Formula  Symmetry  Case  measured  Functional  Calculated E_gap [eV]
Ag3F7Ge  R3m  +3% uniaxial strain along [11-20], other dimensions held  -  GW (G0W0@HSE06)  4.02
PtCu5Ti4  P3m1  -  -  GAM  0.00
AlCuHg2Te4  Pmn21  -3% uniaxial strain along [100], other dimensions held  -  HSE06 hybrid DFT  0.96
Al4GaInP2Sb4  Cm  on the lattice of InGaAl4Sb4As2  -  HSE06 hybrid DFT  0.70
GeHfSe8Sn2  P-1  -  -  rVV10  0.00
LiScTe2  P-3m1  -  -  M06-SX  1.46
Bi2GeTe4  R-3m  -  band gap 0.2 eV  HSE06 hybrid DFT  1.02
CsLiZnS2  I-4m2  -  -  HSE06 hybrid DFT  3.72
Cr3Si  Pm-3n  +1% biaxial strain in the (001) plane  unstrained Cr3Si (A15, Pm-3n): band gap 0 eV (metallic, no gap)  WC  0.00
AsBi2Ga3  P4/mmm  -  -  DFT (PBEsol)  0.00
Bi2CN2O2  P63/mmc  -  -  DD-r2SCANH  3.09
B1 SeY  -  -  band gap 0 eV (a metal, no gap)  M06-SX  0.00